* Rn (P6$_3$/mmc): rVV10 average volume per atom 59 Å3/atom
* CdHg$_3$STe$_3$ (Amm2), +1% (001) biaxial strain: MACE-MPA-0 (machine-learned potential) average volume per atom 34 Å3/atom
* Ti$_2$VIr$_2$CoAl$_2$ (P$\bar{4}$m2), P$\bar{4}$m2-type order, 100% pairs of dissimilar atoms: PBEsol average volume per atom 14 Å3/atom
* Pb4STe3 (P4/mmm), -1% uniaxial strain along [001]: optPBE-vdW average volume per atom 34 Å3/atom
* MgCd3O4 (P-4m2): r2SCAN average volume per atom 15 Å3/atom
* Pb$_6$CdSTe$_6$ (R3m): r2SCAN average volume per atom 33 Å3/atom
* LiNbO3-type LiTaO$_3$: r2SCAN-L average volume per atom 11 Å3/atom [observed: volume 10.57 Å³/atom (293 K, diffraction)]
* Ba2Si3O8 (P21), -0.75% biaxial strain in the (001) plane: PBEsol+D3(BJ) average volume per atom 15 Å3/atom [observed: unstrained Ba2Si3O8 (P21): volume 15.67 Å³/atom (diffraction)]